{"compound": "CuBiTeSe (010)", "space_group": "Pmc2_1", "system": "film thickness 4.4 Å", "method": "PBE", "mean NN distance [Å]": 2.500, "separation of the film's two opposite outermost atomic planes [Å]": 3.612, "minimum distance between any two atoms [Å]": 2.389}
{"compound": "W2MoSi5Ge", "space_group": "P1", "method": "HSEsol", "remark": "doubtful: it includes the strain energy of another functional's geometry", "W2MoSi6–W2MoGe6 mixing energy (C222 endmembers as reference) [meV atom⁻¹]": 15.17}
{"compound": "β-Sn3N4", "space_group": "P63/m", "method": "LDA", "remark": "doubtful: it includes the strain energy of another functional's geometry", "ΔHf [eV per atom]": -0.03}
{"compound": "MgPbSSe (11-20)", "space_group": "R3m", "system": "film thickness 4.0 Å", "method": "PBEsol", "electron affinity [eV]": 2.98}
{"compound": "MgCuAl2", "space_group": "Cmcm", "system": "lithium on the magnesium site (Li_Mg), site fraction 1/12", "method": "r2SCAN+D3(BJ)-ATM", "DOS within ~0.4 eV of EF [states/eV per atom]": 0.251}
{"compound": "WTiO4", "space_group": "Pmma", "method": "r²SCAN", "DOS within ~0.4 eV of EF [states/eV per atom]": 0.341}
{"compound": "HgMg3S3Se (11-20)", "space_group": "P3m1", "system": "film thickness 6.2 Å", "method": "PBE", "calculated smallest valence-to-conduction band gap at the same k-point [eV]": 2.106}
{"compound": "fluorite-type PtIn2 (110)", "system": "film thickness 6.8 Å", "method": "PBEsol", "specific surface energy [J/m²]": 1.02}
{"compound": "Fe2AsI (11-20)", "space_group": "P-6m2", "system": "film thickness 7.5 Å", "method": "PBEsol", "work function [eV]": 4.28}
{"compound": "Al3GaTe2Se2", "space_group": "P3m1", "method": "PBE+D3(BJ)", "directionally averaged hole effective mass (harmonic mean) [mₑ]": 0.307, "G_Hill [GPa]": 17.36, "Young's modulus (Voigt–Reuss–Hill average) [GPa]": 43.29, "largest normal-mode wavenumber at the simulation cell's Brillouin-zone center [cm-1]": 440.8, "Ga2TeSe–Al2TeSe mixing energy (P-6m2 endmembers as reference) [meV atom⁻¹]": -15.66}
{"compound": "CoNi2Si6", "space_group": "Immm", "system": "manganese on the cobalt site (Mn_Co), site fraction 1/4", "method": "r²SCAN", "substitution energy E_sub [eV]": 1.09}
{"compound": "CSi3", "space_group": "P3m1", "method": "GFN1-xTB (tight binding)", "DOS within ~0.4 eV of EF [states/eV per atom]": 0.100}
{"compound": "HfS2", "system": "sheet", "method": "TPSS", "ionisation energy [eV]": 6.49}
{"compound": "alpha-tantalum", "method": "PBEsol", "isotropic Poisson ratio (VRH)": 0.357, "isotropic aggregate VP [km s⁻¹]": 4.169, "isotropic aggregate VS [km s⁻¹]": 1.966, "Debye temperature from elastic constants [K]": 253.0, "experiment": "Poisson's ratio 0.35 (body-centered cubic), longitudinal speed of sound 4.19 km/s (polycrystal, ambient reference value in a shock-compression study), transverse speed of sound 2 km/s (293 K), Debye temperature 245 K (bcc, calorimetric, approximate)"}
{"compound": "Ba4I5Cl3", "space_group": "Pm", "method": "PBEsol", "remark": "doubtful: it includes the strain energy of another functional's geometry", "BaCl2–BaI2 mixing energy (Pnma endmembers as reference) [meV atom⁻¹]": -2.275}
{"compound": "HfB2", "space_group": "P-3m1", "system": "neutral B vacancy, 54-atom cell, B-rich", "method": "r²SCAN", "defect formation energy [eV]": 3.38}